When MoCoNi2O6 in P-1, #2 is calculated with r2SCAN+U, the calculated least direct gap is 1.65 eV.
When α-AlF3 in R-3c, #167 is calculated with HSE, the calculated least direct gap is 10.51 eV. Measurements on it find a band gap of 11.0 eV (approximate value).
When MnLi3O4 in Pmn21, #31 is calculated with HSE, the calculated least direct gap is 4.01 eV, the density is 2.80 g/cm³ and the energy above competing phases is 45 meV/atom.
We ran HSE06+D3 on WHgI6 in P-1, #2 and found that its calculated least direct gap is 0.61 eV and its density is 6.94 g/cm³.
When KSr2RuTc2O9 in I4/mmm is calculated with HSE, the calculated least direct gap is 1.36 eV, the density is 6.02 g/cm³ and the energy above competing phases is 30 meV/atom.
We ran HSEsol on spinel Y2MgS4 in Fd-3m and found that its calculated least direct gap is 2.68 eV, its density is 3.25 g/cm³ and its energy above competing phases is 31 meV/atom. Experimentally, Y2MgS4 (α, Yb3S4 type, Pnma) has a density of 3.62 g/cm³ (low-temperature modification, direct density measurement).
When AlY2LaO6 in Cmc21, #36 is calculated with HSE, the calculated least direct gap is 6.20 eV.
We ran HSE on Sr7SnB6O18 in R-3, #148 and found that its calculated least direct gap is 5.76 eV.
When Fe2O5As in Pnma, #62 is calculated with r2SCAN+U, the calculated least direct gap is 1.55 eV.
We ran HSE on Mn2Zn11Ba2As2Te6Se6 in P-4m2, #115 and found that its calculated least direct gap is 1.39 eV and its calculated band gap with spin-orbit coupling is 1.25 eV.
We ran r2SCANh on ilmenite-type AgSbO3 and found that its calculated least direct gap is 1.65 eV, its density is 6.72 g/cm³ and its energy above competing phases is 25 meV/atom. In the lab, AgSbO3 (Fd-3m) shows an optical gap of 2.3 eV (at room temperature, by spectroscopic ellipsometry, on a polished pressed pellet).
We ran PBE0 on Cs2LiCl3 in Pnma and found that its calculated least direct gap is 7.07 eV, its density is 3.08 g/cm³ and its energy above competing phases is 10 meV/atom.
When YSi2N3 in Pnma, #62 is calculated with r²SCAN, the calculated least direct gap is 1.46 eV.
We ran HSE on BaSO4 in P6222 and found that its calculated least direct gap is 6.96 eV and its calculated band gap with spin-orbit coupling is 6.96 eV.
We ran r2SCAN+U+rVV10 on VAgNO5 in P-1, #2 and found that its calculated least direct gap is 0.26 eV.
When α-quartz SiO2 in P3221, #154 is calculated with HSE, the calculated least direct gap is 8.08 eV. In experiments on SiO2 (P42/mnm), the optical gap is 8.75 eV (single crystal, 290 K, optical absorption threshold).
When GaAu3O4 in C2, #5 is calculated with HSE, the calculated least direct gap is 1.86 eV.
We ran HSE06+D3 on MgGeO2(OH)2 in Fdd2 and found that its calculated least direct gap is 5.28 eV, its density is 4.46 g/cm³ and its energy above competing phases is 24 meV/atom.
When NbO5P in Cc, #9 is calculated with HSE, the calculated least direct gap is 4.96 eV.
We ran HSE on B6S in Pmna, #53 and found that its calculated least direct gap is 3.94 eV.
We ran HSE on Be4MgCN2 in R-3m, #166 and found that its calculated least direct gap is 5.30 eV.
When CoCa2O4 in P21/c, #14 is calculated with HSE, the calculated least direct gap is 3.11 eV, the density is 3.67 g/cm³ and the energy above competing phases is 75 meV/atom.
When VMg3O4 in Cmmm, #65 is calculated with HSE, the calculated least direct gap is 3.20 eV.
We ran HSE on Bi2Ag3Cs3 in R-3m, #166 and found that its calculated least direct gap is 1.87 eV and its calculated band gap with spin-orbit coupling is 1.42 eV.